Compound & Symmetry & Case & measured & Method & Remark & Result \\
\hline
rhombohedral TeSO6 & R-3 & pressure: 3 GPa & - & PBEsol & doubtful & theoretical VBM–CBM gap 1.44 eV \\
rhombohedral Zn5S2Te3 & R3m & -1.5% [1-100] uniaxial strain & - & PET-OMAD-S (machine-learned potential) & - & volume 24.2 A^3/atom \\
rhombohedral CoNi3 & R-3m & (0001) plane strained biaxially by +1.5% & - & PBEsol & - & theoretical VBM–CBM gap 0.00 eV \\
InGa6As7 & R3m & at 4 GPa & - & PBEsol & - & theoretical direct band gap 0.300 eV \\
cubic AlB3As4 & P-43m & (001) plane strained biaxially by -4.5% & - & RPBE+D3 & - & directionally averaged hole effective mass (harmonic mean) 0.236 m₀; E_strained − E_unstrained 48.32 meV per atom; average in-plane stress (tensile positive) -11.26 GPa \\
tetragonal SiGe & I-4m2 & (001) plane strained biaxially by -2.4% & Si0.5Ge0.5 (alloy, amorphous): optical gap = 1.43 eV (film, hydrogenated a-Si,Ge:H, about 50 at.% Ge, magnetron sputtered, Tauc plot) & GW (G₀W₀@PBE) & - & theoretical VBM–CBM gap 0.69 eV \\
Li2TaNbO6 & R-3 & - & - & PBE & - & conduction-band effective mass 0.63 m₀ \\
PbSb2Te4 & - & sheet & - & HSE06 & - & ionisation energy 5.33 eV \\
trigonal Be2YNbSi2 & P-3m1 & - & - & PBEsol & - & heat of formation -0.60 eV/atom \\
LaCrO3 & Pnma & no spin & LaCrO3 (orthorhombic GdFeO3-type perovskite, Pnma): a = 5.479, b = 7.759, c = 5.516 Å (300 K, Pnma setting, powder XRD, on the paper's own axes); LaCrO3 (perovskite, Pnma): density = 6.773 g/cm³ (from unit-cell volume) & PBE & - & lattice parameter a 5.424 Å; b-axis length 7.756 Å; length of lattice vector c 5.471 Å; theoretical density 6.894 g cm⁻³; ⟨dNN⟩ 2.043 Å \\
tetragonal RhCuAl2 & P4/mmm & - & - & PBEsol & - & volume 13.0 A^3/atom \\
TaW3Si8 & I4/mmm & +3% uniaxial strain along [001], other dimensions held & - & PBE & - & average DOS within approximately ±0.4 eV of the Fermi level 0.247 states/eV per atom; E_strained − E_unstrained 17.43 meV per atom; axial stress under uniaxial loading (tensile positive) 12.86 GPa \\
triclinic Na4TeO5 & P-1 & pressure: 16 GPa & - & PBE & - & longest O–neighbour distance in the first coordination sphere 2.070 Å; volumetric strain -16.50 % \\
SnGeO4 & Cmmm & - & - & PBE0@PBE & - & theoretical direct band gap 3.492 eV \\
HfZrO4 & I41/a & -1% uniaxial strain along [001] & - & PBE & - & theoretical VBM–CBM gap 4.19 eV \\
wurtzite aluminum antimonide & - & - & AlSb (F-43m): shear modulus = 31.9 GPa; AlSb (zincblende, F-43m): Young's modulus = 79.4 GPa (isotropic polycrystal average) & PBE & - & arithmetic mean of the Voigt and Reuss shear moduli 28.18 GPa; modulus of elasticity (Hill average) 71.03 GPa; elastic stiffness constant C11 90.78 GPa; elastic stiffness constant C12 33.08 GPa; elastic stiffness constant C13 23.10 GPa \\
monoclinic Cs2Y2S3O & Pm & - & - & MS2 & - & volume 26.8 A^3/atom \\
trigonal MgZn2S2Se & P3m1 & pressure: 1 GPa & - & PBEsol & - & volume 21.1 A^3/atom \\
Janus SnSSe & P3m1 & +3.6% uniaxial strain along [11-20] & - & PET-MAD-S 1.6+D3(BJ) (machine-learned potential) & - & volume 24.7 A^3/atom \\
monoclinic CoPtCu2 & P2/m & - & - & EAM (force field) & - & bulk modulus K 172 GPa \\
monoclinic ScIn2GaN4 & Cm & pressure: 5 GPa & - & PBEsol & - & lattice parameter a 12.39 Å; b-axis length 3.392 Å; length of lattice vector c 5.877 Å; theoretical density 6.088 g cm⁻³; ⟨dNN⟩ 2.016 Å; minimum distance from Sc to its nearest neighbors 2.035 Å \\
orthorhombic Zn5Se4Te & Imm2 & - & - & HSE06 & - & theoretical direct band gap 2.051 eV \\
Mg2CdZn3O6 & P3m1 & - & - & MACE-MPA-0 (machine-learned potential) & - & heat of formation -1.83 eV/atom \\
rock-salt lithium chloride & Fm-3m & - & volume = 17.00 Å³/atom (diffraction) & rSCAN & - & volume 16.8 A^3/atom \\